Sc4As3Te in No. 65 was studied in PET-MAD-S 1.6 (machine-learned potential), where its heat of formation equals -1.55 eV/atom.
BTeF in No. 38 was studied in HSE06+D3, where its calculated band gap equals 2.14 eV.
BaPtGe3 in No. 107 was studied in DFT-PBEsol, where its bulk resistivity × MFP, c direction equals 21.94 10⁻¹⁶ Ω m².
Within PET-OMAD-S (machine-learned potential), Mg2Cd3S2Se3 in R3m is found to have a G_Hill of 14.65 GPa, a Young's modulus E in the Hill approximation of 40.20 GPa, an elastic stiffness c11 of 76.65 GPa, an elastic stiffness c12 of 43.11 GPa, an elastic stiffness c13 of 37.09 GPa and an elastic stiffness c33 of 82.01 GPa.
Within DFT-r2SCAN, SrCaPd2O6 in Amm2 (remark: doubtful) is found to have an average high-frequency dielectric constant of 8.403 and a n_avg (long-wavelength limit, mean over directions) of 2.899.
Within HISS, Cd2MnI6 in No. 162 is found to have a calculated band gap of 3.48 eV.
Within PBEsol on HSE06 bands+SOC, InAlN2 in R-3m (at 10 GPa) is found to have an electron mobility (directional average, 300 K) of 639.5 cm2/V·s, an electron mobility perpendicular to the c axis at 300 K of 597.6 cm2/V·s, a 300 K electron mobility along the crystallographic c-axis of 723.2 cm2/V·s, a Tr(μ_h)/3 at T = 300 K of 87.31 cm2/V·s, a basal-plane μ_p at 300 K of 62.16 cm2/V·s and a μ_h (∥ c, 300 K) of 137.6 cm2/V·s.
CuAu2Zn in No. 99 was studied in DFT-HSE06, where its calculated band gap equals 0.00 eV.
Within MACE-MPA-0 (machine-learned potential), SrHg2Mg2 in I4/mmm is found to have an elastic stiffness c44 of 19.04 GPa and a Voigt-Reuss-Hill Poisson ratio ν_VRH of 0.383.
Within DFT-HSE06, NaHI2 in I4/mcm is found to have a calculated min. direct gap of 4.087 eV.
CuIn3Sb2Te2 in No. 115 (-3% uniaxial strain along [100], other dimensions held) was studied in PET-OMAD-S (machine-learned potential), where its minimum optical phonon frequency ω_min at the Γ point (imaginary modes negative) equals 32.51 1/cm.
Sc3YO6 in No. 148 was studied in HLE16, where its average high-frequency dielectric constant equals 4.241, its n_avg (long-wavelength limit, mean over directions) equals 2.059 and its optical birefringence (extraordinary minus ordinary) equals 0.030.
Ba2MgCu in No. 160 was studied in DFT-HSE06, where its calculated band gap equals 0.00 eV.
Mg2ZrS3O in Cm was studied in HSE12s, where its atomic volume equals 21.2 Å^3/atom.
Within DFT-r2SCAN, HfCu6Ga in No. 123 is found to have a D_calc of 9.850 g/cm³, an avg. NN distance r_NN of 2.589 Å, a cell length a of 5.491 Å, a c-axis lattice parameter of 3.519 Å and a mean distance d_avg of the 12 nearest atoms from the Cu site of 2.663 Å.
Within DFT-HSE06, MgAg2Se4 in I41/a is found to have a G_Hill of 14.80 GPa, a Young's modulus E in the Hill approximation of 40.40 GPa, an elastic stiffness c11 of 69.22 GPa, an elastic stiffness c12 of 23.68 GPa, an elastic stiffness c13 of 54.50 GPa and an elastic stiffness c33 of 93.16 GPa.
Within MS-PBEl, CuAl2-type Ta2Ni in I4/mcm is found to have a DOS within ~0.4 eV of E_F of 0.886 states/eV per atom.
CdY3N in No. 221 was studied in DFT-HSE06, where its minimum optical phonon frequency ω_min at the Γ point (imaginary modes negative) equals 102.2 1/cm.
CdHgZn2Se4 in No. 82 was studied in WC (remark: doubtful: it includes the strain energy of another functional's geometry), where its heat of formation equals -0.52 eV/atom.
Within DFT-r2SCAN, NaBaIrH6 in No. 216 is found to have a calculated min. direct gap of 3.612 eV.
BeZnSe2 in No. 26 was studied in DFT-PBEsol, where its atomic volume equals 19.5 Å^3/atom.
Ti3Ge in No. 63 was studied in DFT-PBEsol, where its bulk modulus K equals 134 GPa.
TaNi5 in No. 189 (-1.5% uniaxial strain along [0001]) was studied in optB86b-vdW, where its DOS within ~0.2 eV of E_F equals 0.755 states/eV per atom, its elastic strain energy equals 2.415 meV per atom and its σ_uniaxial (tensile > 0) equals -4.515 GPa.
NaCdBi in F-43m was studied in DFT-PBEsol (remark: without LO-TO splitting), where its highest optical phonon frequency at Γ equals 161 1/cm.
Within r²SCAN+rVV10, HfPtSi in P63mc is found to have an atomic volume of 16.7 Å^3/atom. As measured, HfPtSi (Pnma) has a volume of 15.91 Å³/atom (diffraction).
Within rVV10, InSnS3 in No. 162 is found to have an atomic volume of 25.4 Å^3/atom.
Within DFT-HSE06, TiRh5 in No. 65 (-1% uniaxial strain along [001]) is found to have a DOS within ~0.2 eV of E_F of 0.662 states/eV per atom, an elastic strain energy of 1.288 meV per atom and a σ_uniaxial (tensile > 0) of -2.909 GPa.
MgVO3 in No. 63 (+1.6% biaxial strain in the (100) plane) was studied in PBEsol+DMFT, where its largest long-lived d-shell local moment in the paramagnetic state equals 1.016 μ_B and its largest instantaneous d-electron local moment equals 1.587 μ_B.
Within DFT-r2SCAN, Cs4Cu3Ag in No. 25 is found to have a cell length a of 4.744 Å, a b lattice parameter of 5.416 Å, a c-axis lattice parameter of 12.39 Å, a D_calc of 4.330 g/cm³, an avg. NN distance r_NN of 2.988 Å and an average distance between Cs and its 2 nearest neighbours of 3.485 Å.
Pt4Ni6LiAu in No. 139 was studied in PBEsol+SOC, where its DOS within ~0.4 eV of E_F equals 1.367 states/eV per atom, its largest local spin magnetic moment μ_spin equals 0.538 μ_B and its largest absolute orbital contribution to an atom's magnetic moment equals 0.055 μ_B.
BaSiF in R-3m was studied in DFT (LDA) (remark: doubtful: it includes the strain energy of another functional's geometry), where its heat of formation equals -2.18 eV/atom.
Rb2PdH6 in No. 225 was studied in DFT-r2SCAN, where its D_calc equals 3.037 g/cm³, its avg. NN distance r_NN equals 1.946 Å, its cell length a equals 8.526 Å and its mean distance d_avg of the 12 nearest atoms from the Rb site equals 3.056 Å.